DFT results

Compound; Symmetry; Case; Functional; Remark; Result; experiment
NbS2Br2; P-1; -; r²SCAN+D3(BJ); -; "a-axis length 6.557 Å; unit-cell edge length b 6.564 Å; unit-cell edge length c 7.244 Å; density 4.325 g/cm^3; average nearest-neighbor distance ⟨d_NN⟩ 2.389 Å; average spacing between adjacent layers 6.498 Å"; a = 6.52, b = 6.58, c = 7.25 Å (on the paper's own axes)
Ni5Pt3Si4; P3m1; Bi atom occupying a Si lattice site (next to 8 Ni and 3 Pt), 8.33% Bi substitution; DFT (PBEsol); -; "a-axis length 3.912 Å; unit-cell edge length c 11.68 Å; average bond length at the dopant site (11 nearest neighbors) 2.750 Å; relative change in volume per atom 4.997 %"; -
In3AlN4; P-43m; -; SevenNet-l3i5 (machine-learned potential); -; average volume per atom 15 Å^3/atom; -
LaSe; -; (110) slab, thickness: approx. 8 Å; DFT (LDA); -; average DOS within approximately ±0.2 eV of the Fermi level 0.582 states/eV per atom; -
Sn2SiGe3; Cm; -; PET-OMat-S (machine-learned potential); -; bulk modulus K 51 GPa; -
MoHfP2; Imm2; (0 1 0) surface plane, 5.1 Å thick layer; DFT (PBE); -; surface energy γ 2.3 J m⁻²; -
AlGa3As2N2; Pm; -; rSCAN; -; calculated band gap E_g 0.0 eV; -
HgCdSe2; P1; neutral Se vacancy (site 4 of 6), vs. pure elements, 24 atoms/cell; DFT (PBEsol); -; formation energy 1.7 eV; -
PtCuNi; F-43m; neutral Ni vacancy, 24-atom cell, from the pure elements; rSCAN; doubtful: it includes the strain energy of another functional's geometry; formation energy 0.6 eV; -
LiSiNO; Pca21; -; HSE06@PBE; -; calculated smallest direct gap 7.068 eV; -
WTiCS; P-6m2; neutral W vacancy, vs. pure elements, 32 atoms/cell; MACE-MPA-0 (machine-learned potential); -; formation energy 1.2 eV; -
BN; P-6m2; neutral B vacancy (site 1 of 2), periodic cell with 48 atoms; DFT (LDA); -; "net spin magnetic moment per cell 3 μB; maximum local spin moment 0.301 μB"; -